* paraelectric CsH2PO4: r2SCAN0 G_iso 11.0 GPa, E_iso 28.8 GPa, Poisson's ratio of a randomly oriented polycrystal 0.304, elastic tensor component C11 85.1 GPa, elastic tensor component C12 12.8 GPa, elastic tensor component C13 10.1 GPa
* skutterudite Ru4CeSb12: PBE+D3 G_iso 59.8 GPa, E_iso 151 GPa, Poisson's ratio of a randomly oriented polycrystal 0.262, elastic tensor component C11 217 GPa, elastic tensor component C12 50.4 GPa, elastic tensor component C13 50.4 GPa [experimental value: C11 155 GPa (filled skutterudite, single crystal, 4.2 K, ultrasonic phase comparison)]
* bixbyite In2O3 (Ia-3, No. 206): revTPSS G_iso 57.8 GPa, E_iso 154 GPa, Poisson's ratio of a randomly oriented polycrystal 0.336, elastic tensor component C11 232 GPa, elastic tensor component C12 119 GPa, elastic tensor component C13 119 GPa [experimental value: In2O3 (phase not stated): Young's modulus 160.03 GPa (film, 298 K, crystallised by plasma bombardment at -800 V bias, on glass, 30 nm indentation depth, nanoindentation)]
* Cs2W3O12Te (P6_3, No. 173): B3LYP G_iso 22.3 GPa, E_iso 57.7 GPa, Poisson's ratio of a randomly oriented polycrystal 0.296, elastic tensor component C11 134 GPa, elastic tensor component C12 60.0 GPa, elastic tensor component C13 22.8 GPa
* Li2B4O7 (I4_1cd, No. 110): optB88-vdW G_iso 44.6 GPa, E_iso 99.0 GPa, Poisson's ratio of a randomly oriented polycrystal 0.109, elastic tensor component C11 132 GPa, elastic tensor component C12 -3.1 GPa, elastic tensor component C13 25.6 GPa [experimental value: C11 127.6 GPa (single crystal, 298 K, plate resonance), C12 3.57 GPa (tetragonal (4mm), single crystal), C13 30 GPa (single crystal)]
* tetragonal GaAgS2: r2SCAN0 G_iso 21.7 GPa, E_iso 59.1 GPa, Poisson's ratio of a randomly oriented polycrystal 0.359, elastic tensor component C11 93.0 GPa, elastic tensor component C12 60.0 GPa, elastic tensor component C13 60.9 GPa [experimental value: shear modulus 19 GPa, Young's modulus 52 GPa, Poisson's ratio 0.37, C11 87.9 GPa (tetragonal, single crystal, 298 K), C12 58.4 GPa (chalcopyrite, Brillouin scattering), C13 59.6 GPa (average of published measurements)]
* filled skutterudite Fe4CeP12 (Im-3, No. 204): PBE+U G_iso 130 GPa, E_iso 304 GPa, Poisson's ratio of a randomly oriented polycrystal 0.172, elastic tensor component C11 339 GPa, elastic tensor component C12 62.1 GPa, elastic tensor component C13 62.1 GPa
* wurtzite CdSe (P63mc): PBE0 G_iso 16.3 GPa, E_iso 44.2 GPa, Poisson's ratio of a randomly oriented polycrystal 0.354, elastic tensor component C11 73.7 GPa, elastic tensor component C12 42.1 GPa, elastic tensor component C13 35.4 GPa [experimental value: shear modulus 15 GPa (polycrystal, 298 K), Young's modulus 41 GPa (polycrystal, 298 K), Poisson's ratio 0.37, C11 74 GPa (single crystal, 298 K), C12 46.09 GPa (wurtzite, single crystal, 298 K, adiabatic), C13 39.3 GPa (hexagonal, point group 6mm, single crystal)]
* beta-Mg2Si: B3LYP G_iso 49.0 GPa, E_iso 113 GPa, Poisson's ratio of a randomly oriented polycrystal 0.158, elastic tensor component C11 124 GPa, elastic tensor component C12 20.9 GPa, elastic tensor component C13 20.9 GPa [experimental value: shear modulus 47.6 GPa (single crystal, isotropic average of measured single-crystal elastic constants), Young's modulus 110 GPa (resonant ultrasound), Poisson's ratio 0.18, C11 121 GPa, C12 22 GPa]
* Bi2MnTe4 (R-3m): r2SCAN+rVV10 G_iso 18.7 GPa, E_iso 47.0 GPa, Poisson's ratio of a randomly oriented polycrystal 0.257, elastic tensor component C11 71.1 GPa, elastic tensor component C12 23.5 GPa, elastic tensor component C13 19.7 GPa
* CdSb (Pbca, No. 61): optB88-vdW G_iso 17.5 GPa, E_iso 45.9 GPa, Poisson's ratio of a randomly oriented polycrystal 0.313, elastic tensor component C11 57.7 GPa, elastic tensor component C12 31.9 GPa, elastic tensor component C13 27.1 GPa
* EuF2 (Fm-3m): r²SCAN G_iso 33.0 GPa, E_iso 86.7 GPa, Poisson's ratio of a randomly oriented polycrystal 0.312, elastic tensor component C12 53.5 GPa, elastic tensor component C13 53.5 GPa, elastic tensor component C44 31.7 GPa [experimental value: shear modulus 30.79 GPa (fluorite, single crystal, 300 K, Hill average of single-crystal constants, ultrasonic pulse), Poisson's ratio 0.294 (fluorite, 300 K, Hill average, ultrasonic pulse), C12 50.1 GPa (fluorite, single crystal, 77 K, ultrasonic), C44 29.91 GPa (single crystal)]